r2SCAN meta-GGA gives monoclinic K3Cd2SbO6 in C2/m, No. 12 an incompressibility of 90 GPa. rVV10 predicts that rhombohedral Sb8Se3 in R-3m, No. 166 has a net magnetization of 0.00 μ_B/atom. HSE06 with spin-orbit coupling predicts that ScSbS3 in Pnma has a theoretical electronic band gap of 2.07 eV. r2SCAN meta-GGA gives the (021) surface of Na2GeSe3 in P21/c a surface formation energy of 0.30 J m⁻². r2SCAN, with independent particles gives monoclinic Mn4PdS8 in C2/m, No. 12 an extinction coefficient k of the film at 248 nm of 1.66 and a 248 nm refractive index (RI) of the film of 1.53. r2SCAN+U predicts that monoclinic GeV3O9 in Cc, No. 9 has an elastic shear modulus of 32 GPa and a Young's modulus of 80 GPa. r2SCAN meta-GGA predicts that C49 HfSi2 in Cmcm has a volume of 16.2 Å³ per atom. In the lab, HfSi2 (Cmcm) shows a volume of 16.23 Å³/atom (diffraction). r2SCAN meta-GGA predicts that a trigonal ZrSnSe4(10-14) slab in P-3m1, No. 164 has a surface formation energy of 0.32 J m⁻². Eliashberg theory (on r2SCAN's linear response, with PBEsol's spin-orbit correction) predicts that Hf2MoAl3 in P63/mmc (spin-orbit: if heavy) has a r2SCAN superconducting coherence length in the clean limit, including any spin-orbit correction of 111 nm, a spread of the SC gap Δ(k) over the FS (r2SCAN, incl. any SOC correction) of 50 % and a λ⟨ω²⟩ (r2SCAN, with any SOC correction) of 209 meV². Boltzmann equation in r2SCAN+rVV10, with In's mass set to 27 gives CuInTe2 in I-42d (temperature: 300, mass of: In, mass: 27.0) a relative coherence contribution to the lattice thermal conductivity at 300 K (BTE, r2SCAN, one element's mass changed) of 1.21 %, a four-phonon contribution to the total scattering rate of heat-carrying phonons at 300 K with one element's mass modified (BTE, r2SCAN) of 19.3 %, a mean free path Λ50 at which the normalized cumulative κ_lat reaches 0.5 (r²SCAN BTE, one element's mass modified, T = 300 K) of 174.2 nm, a r2SCAN phonon thermal conductivity in the a direction at 300 K from Boltzmann transport theory with one element's mass artificially altered of 9.15 W/mK, a phonon thermal conductivity along the b axis at T = 300 K from r²SCAN Boltzmann transport calculations with the mass of one atomic species modified of 9.15 W/mK and a r²SCAN Boltzmann transport lattice thermal conductivity κ_lat along c at 300 K with an artificial mass for one element of 8.67 W/mK. r2SCAN meta-GGA predicts that LaMnPN in P4/nmm has a hyperbolic window width ΔE of 0.00 eV, a C*ab of 3, a CIE L* of 67, a red–green coordinate a* of -3, a b* value of 2 and a smallest principal plasma frequency ħω_p of 2.13 eV. r2SCAN meta-GGA gives the (010) surface of Ba2BiInSe5 in Cmc21 a surface formation energy of 0.42 J m⁻². G₀W₀@r2SCAN (with r2SCAN's spin-orbit coupling added) predicts that ZnSiAsP in I212121 has a theoretical direct QP gap (G₀W₀+SOC) of 1.98 eV and a theoretical minimum direct gap minus fundamental gap from G0W0 with spin-orbit coupling of 0.06 eV. isotropic Eliashberg theory in PBEsol predicts that cubic LiRu2Si in Fm-3m, No. 225 has a superconducting transition temperature from isotropic Eliashberg theory of 4.4 K. r2SCAN meta-GGA predicts that CdIn3AsTe4 in P1 has a theoretical minimum direct energy gap of 1.03 eV. r2SCAN meta-GGA gives orthorhombic Sr7GeN6 in Pbcn, No. 60 a volume of 18.7 Å³ per atom. In experiments on it, the volume is 18.76 Å³/atom (293 K, diffraction).